DFT results

DFT-r2SCAN predicts that VNb<sub>7</sub>Sr<sub>16</sub>O<sub>24</sub>N<sub>8</sub> (Amm2) has an average volume per atom of 15 Å³/atom.
r2SCAN+rVV10 gives ScY<sub>3</sub>O<sub>6</sub> (R-3) an average volume per atom of 14 Å³/atom.
DFT-r2SCAN predicts that Ga<sub>4</sub>Ni<sub>4</sub>Pr<sub>3</sub> (I-43m) has an average volume per atom of 19 Å³/atom.
DFT-r2SCAN predicts that HoHfGe (P4/nmm) has an average volume per atom of 22 Å³/atom.
DFT-r2SCAN gives Zn<sub>8</sub>Mn (C2/m) an average volume per atom of 15 Å³/atom.
DFT-r2SCAN gives Zn<sub>5</sub>MnZr<sub>6</sub> (Immm) an average volume per atom of 18 Å³/atom.
DFT-HSE06 gives Pr7TiNi8Bi8 (F-43m) an average volume per atom of 24 Å³/atom.
DFT-r2SCAN gives ZnGdKTe<sub>3</sub> (Cmcm) an average volume per atom of 34 Å³/atom.
r2SCAN+rVV10 predicts that Th<sub>5</sub>PSe<sub>4</sub> (I4/mmm) has an average volume per atom of 26 Å³/atom.
HSE06+D3 gives magnesium orthotellurate (R-3) an average volume per atom of 11 Å³/atom.
r2SCANh predicts that Be<sub>15</sub>GeSi<sub>16</sub>As<sub>32</sub> (I-4) has an average volume per atom of 19 Å³/atom.
r2SCANh gives HgPbS (P2<sub>1</sub>/m) an average volume per atom of 31 Å³/atom.
DFT-r2SCAN predicts that calcium monoaluminate (P4<sub>1</sub>22) has an average volume per atom of 10 Å³/atom. In experiments on CaAl2O4 (P21/c), the volume is 12.76 Å³/atom (diffraction).
DFT-r2SCAN predicts that Ga<sub>11</sub>BiBa<sub>2</sub>O<sub>20</sub> (Cm) has an average volume per atom of 13 Å³/atom.
DFT-r2SCAN gives Ca3Cu2Al7 (R-3m) an average volume per atom of 19 Å³/atom.
r2SCAN+U+rVV10 predicts that olivine NiMgSiO<sub>4</sub> has an average volume per atom of 10 Å³/atom.
DFT-r2SCAN gives K3SiO3(NH2) (P-1) an average volume per atom of 14 Å³/atom.
DFT-r2SCAN gives InPt<sub>2</sub>Tb (Pnma) an average volume per atom of 20 Å³/atom.
DFT-r2SCAN gives MoTi<sub>4</sub>Te<sub>4</sub> (I4/m) an average volume per atom of 23 Å³/atom.
r2SCAN+rVV10 predicts that Bi<sub>3</sub>TeS<sub>6</sub> (P2<sub>1</sub>/m) has an average volume per atom of 26 Å³/atom.
DFT-r2SCAN predicts that Dy3Ni4Si4 (Immm) has an average volume per atom of 16 Å³/atom.
DFT-r2SCAN gives Pd<sub>13</sub>Fe<sub>3</sub> (Im-3m) an average volume per atom of 15 Å³/atom.
DFT-r2SCAN predicts that Pd<sub>5</sub>TiGe (P4/mmm) has an average volume per atom of 15 Å³/atom.
DFT-r2SCAN predicts that Ni<sub>3</sub>TlS<sub>3</sub> (R-3) has an average volume per atom of 19 Å³/atom.